We ran r2SCAN on Ba₂Zn₂Ge (C2/c, No. 15) (remark: doubtful: two programs disagree under PBEsol) and found that its lattice constant a is 11.49 Å. We ran r²SCAN+rVV10 on CrNb₄ (C2/m, No. 12) and found that its density of states within about 0.2 eV of the Fermi level is 1.129 states/eV per atom. When Ag₄AlGa₃Te₈ (C2, No. 5) is calculated with HSE06, the volume is 30.8 Å³ per atom. We ran MEAM (force field) on Fe3Co4 (I4/mmm) and found that its lowest optical phonon at the zone centre (negative if imaginary) is 137.2 cm⁻¹. We ran r2SCAN on Cu4Al (P213) (+1% biaxial strain in the (001) plane) and found that its mean in-plane stress, positive in tension is 1.697 GPa. We ran PET-OMat-S (machine-learned potential) on Ca₂InBi₅ (I4/mmm, No. 139) and found that its shear modulus (Hill average) is 7.12 GPa, its Young's modulus (Hill average) is 20.15 GPa, its elastic constant C11 is 48.29 GPa, its elastic constant C12 is 37.62 GPa, its elastic constant C13 is 35.13 GPa and its elastic constant C33 is 41.32 GPa. We ran rev-vdW-DF2 on 2H-tungsten ditelluride and found that its volume is 25.5 Å³ per atom. We ran r2SCAN on Lu₂AlSi₂ (Immm, No. 71) and found that its lattice constant a is 3.997 Å, its lattice constant b is 5.622 Å, its lattice constant c is 8.396 Å, its density is 7.623 g/cm³ and its mean distance to the nearest neighbour is 2.632 Å. Measurements on Lu2AlSi2 (Immm) find a = 4.001, b = 5.662, c = 8.416 Å (diffraction, on the paper's own axes). When CrV₂CN₂ (Fmmm, No. 69) (under biaxial strain of +1% in the (001) plane, other dimensions fixed) is calculated with r2SCAN (remark: doubtful), the net moment is 0.00 μB per atom. We ran LDA on RbLiH₂Br₂Cl₂ (C2, No. 5) (uniaxial strain ∥ [010]: +1.2%) and found that its mean electron mass is 0.39 electron masses. We ran vdW-DF-C09 on RuCo₂IrRh₂Al₆ (Pmm2, No. 25) (remark: doubtful: it includes the strain energy of another functional's geometry) and found that its energy of formation is -0.84 eV per atom. We ran r2SCAN on ZnHfO₃ (Pnma, No. 62) and found that its density is 8.644 g/cm³, its mean distance to the nearest neighbour is 2.021 Å, its lattice constant a is 5.392 Å, its lattice constant b is 7.836 Å, its lattice constant c is 5.308 Å and its mean distance from the Hf site to its 6 nearest neighbours is 2.079 Å. When rhombohedral barium bismuthate is calculated with HSE06, the volume is 16.4 Å³ per atom. Experiment gives it a volume of 16.58 Å³/atom (diffraction). We ran PBEsol on Mn3Co4Al (Cmmm) (Cmmm order with 42% unlike pairs) and found that its energy of formation is -0.16 eV per atom. We ran HSE06+D3(BJ) on NbW₂MoS₈ (Pmm2, No. 25) (remark: doubtful: it includes the strain energy of another functional's geometry) and found that its energy of formation is -1.05 eV per atom. When Mn4Pt2Pd2CoNi3 (I4mm) (on the lattice of Mn4Fe2Pd2CoNi3) is calculated with r2SCAN, the net moment is 1.66 μB per atom. When LaPtGe2 (Cmcm) (+2.4% uniaxial strain along [010]) is calculated with PBEsol, the volume is 20.8 Å³ per atom. When NiAgCu₂In₂ (P3m1, No. 156) is calculated with PBEsol, the energy of formation is -0.01 eV per atom. When Hg2TlAlCl4 (Cm) is calculated with r2SCAN, the calculated smallest direct gap is 1.994 eV. We ran HISS on Mo4AuGeC2 (P-6m2) (-2.4% uniaxial strain along [11-20]) and found that its calculated band gap is 0.00 eV. We ran r2SCAN on Ba₃Sr₅Ti₈O₂₄ (P4/mmm, No. 123) (+3% equibiaxial strain in (110)) and found that its mean in-plane stress, positive in tension is 9.658 GPa. We ran SCAN on Al₄PBiSb₂ (I4̄2m, No. 121) (remark: doubtful: it includes the strain energy of another functional's geometry) and found that its energy of formation is -0.22 eV per atom. When Ag₃AsO₃ (R3c, No. 161) (+0.75% equibiaxial strain in (0001)) is calculated with PBEsol, the calculated band gap is 1.90 eV. We ran LDA+U on americium dioxide (Fm3̄m, No. 225) (+2.25% equibiaxial strain in (001)) (remark: doubtful) and found that its lowest optical phonon at the zone centre (negative if imaginary) is 334.3 cm⁻¹. We ran EAM (force field) on Au3Cu (I4/mmm) and found that its shear modulus (Hill average) is 24.02 GPa, its Young's modulus (Hill average) is 69.42 GPa, its energy relative to the Pm-3m structure is -4.27 meV/atom and its Poisson's ratio (Hill average) is 0.445. When a 2D form of ScAlCl₆ (+0.75% in-plane biaxial strain) is calculated with PBEsol (remark: doubtful), the hole mass (harmonic mean over directions) is 0.992 m_e. When a 2D form of ScGeBiTe₄ is calculated with HSEsol (remark: doubtful), the electron affinity is 4.98 eV. We ran optB88-vdW on La₂IrO₅ (I4/m, No. 87) (+1.6% equibiaxial strain in (100)) and found that its calculated band gap is 0.00 eV. We ran PBEsol on Os₂Co₃Ge (P3̄m1, No. 164) (same cell size and shape as Fe₂Co₃Ge) and found that its density of states within about 0.2 eV of the Fermi level is 1.175 states/eV per atom and its largest spin moment on one atom is 0.055 μB. We ran r2SCAN on Al3Mo2Cu (P4/mmm) (+1% biaxial strain in the (001) plane) and found that its volume is 15.0 Å³ per atom. We ran r2SCAN on MgHg₄Zn₂Te₇ (Imm2, No. 44) and found that its volume is 33.2 Å³ per atom. When VWMn₄ (P3̄m1, No. 164) (same cell size and shape as NbWMn₄) is calculated with HSE06, the density of states within about 0.4 eV of the Fermi level is 0.806 states/eV per atom.